Q: What does r²SCAN give for ordered K₀.₈₇₅Na₀.₁₂₅ScCl₂F₂ (Fmm2)?
A: The average volume per atom is 22 Å³ per atom.

Q: What does r2SCAN+D4 give for hafnium(IV) sulfide (HfS₂) (P6₃mc)?
A: The average volume per atom is 23 Å³ per atom.

Task: estimate the r²SCAN result for B2 TiRu.
Answer: average volume per atom 14 Å³ per atom
As measured, it has a volume of 14.47 Å³/atom (diffraction).

Q: What does HSE06+D3 give for defect chalcopyrite ZnGa2S4 (I-4)?
A: The average volume per atom is 20 Å³ per atom.

Q: What does r2SCAN+rVV10 give for LiMo₄B₄ (P-4m2)?
A: The average volume per atom is 11 Å³ per atom.

Task: estimate the GGA-PBE result for Th₃GeS₂ (I4/mmm).
Answer: average volume per atom 25 Å³ per atom

Q: What does r2SCAN+rVV10 give for BaBe3Se4 (C2/m)?
A: The average volume per atom is 22 Å³ per atom.

Q: What does GGA-PBE give for Pa3U (Pm-3m)?
A: The average volume per atom is 24 Å³ per atom.